PBE0 gives NiSe6I2 (space group P-1) a calculated E_gap of 2.27 eV.

In experiments on PbHfO3 (perovskite, Pbam), the band gap is 3.4 eV (optical measurement). hybrid DFT (HSE06) predicts that PbHfO3 (space group Ima2) has a calculated E_gap of 3.29 eV.